Simulation summary

Task: estimate the r2SCAN+U result for NiKO2 (space group C2/m, #12).
Answer: formation energy from the elements -1.3 eV per atom

Q: What does r2SCAN meta-GGA give for Ca2Hg9Zn8 (space group R-3m)?
A: The highest zone-centre vibrational wavenumber excluding the longitudinal-optical (LO) shift is 198 cm⁻¹ and the minimum optical vibrational frequency is -5 cm⁻¹.

Q: What does DD-r2SCANH give for aluminum monoxycarbide (space group Pmc2_1, #26)?
A: The theoretical E_g is 4.3 eV.

Task: estimate the HSE06 with spin-orbit coupling where it matters, averaged at 300 K result for KRbCsSb (space group F-43m, #216).
Answer: average effective mass of holes with the HSE06 hybrid functional 0.98 mₑ

Q: What does DFT (PBEsol) give for Li4ON2 (space group Imm2, #44)?
A: The bulk modulus B is 43 GPa.

Q: What does r2SCAN meta-GGA give for magnesium tin nitride(1 2 0) surface (space group Pna2_1, #33)?
A: The ionization potential (IP) is 4.7 eV.

As measured, SrMoO4 (I41/a) has a thermal conductivity of 4.16 W/(m K) (along c, 295 K, quoted from Flournoy and Brixner 1965).
Q: What does Boltzmann equation in the hybrid HSE06 give for strontium molybdate (space group P2_1/c, #14) (temperature: 300)?
A: The direction-averaged lattice thermal conductivity κ_lat at 300 K from the HSE06 phonon BTE is 0.88 W/mK, the lattice contribution to the thermal conductivity at 300 K, minimized over direction (Boltzmann equation, HSE06 hybrid functional) is 0.67 W/mK, the max-to-min anisotropy ratio of the phonon thermal conductivity at 300 K from HSE06 BTE calculations is 1.56, the avg. phonon linewidth/frequency (300 K, BTE, HSE06) is 6.12 % and the HSE06 BTE fraction of phonon thermal conductivity arising from intermode tunneling at 300 K is 57.54 %.

Task: estimate the r2SCAN+rVV10 result for the (102) surface of Ga2BiSb (space group I-42d).
Answer: γ_surf 0.6 J m⁻²

Task: estimate the r2SCAN meta-GGA result for Li3O4 (space group P-6m2, #187) (remark: the magnetic order is undecided).
Answer: maximum local magnetic moment 0.33 μB, magnetic polarization J 0.19 T and FM stabilisation energy against the most favourable competing order 0.0 meV per magnetic atom

Q: What does r2SCAN+rVV10 give for Na3MgBiSe (space group Cc)?
A: The net magnetic moment μ is 0.0 Bohr magnetons per atom.

Task: estimate the r2SCAN+rVV10 result for ordered W0.5Mo0.5Se2 (space group P-6m2, #187).
Answer: shear modulus of elasticity 36 GPa and elastic modulus 88 GPa

Q: What does r2SCAN meta-GGA give for Sn3Ca2O8 (space group C2/m, #12)?
A: The formation energy from the elements is -2.3 eV per atom.

Task: estimate the r2SCAN+rVV10 result for Ga7La8Si9 (space group P-6m2, #187).
Answer: formation energy from the elements -0.8 eV per atom

Task: estimate the r2SCAN meta-GGA result for OsIr2ZnGa2Ge2 (space group P-4n2).
Answer: mass density 12.75 g/cc, cohesive energy E_c 4.91 eV per atom and density of states at the Fermi level 0.019 per eV per atom

Task: estimate the r2SCAN meta-GGA result for ZrSc5N4 (space group C2/m, #12).
Answer: mass density 4.37 g/cc, E_hull (compound itself excluded from the hull) 58 meV per atom, cohesive energy E_c 6.20 eV per atom and density of states at the Fermi level 0.31 per eV per atom

Q: What does HSE06 hybrid DFT give for Bi2Sr2O5 (space group Pnma, #62)?
A: The average volume per atom is 19 Å³/atom.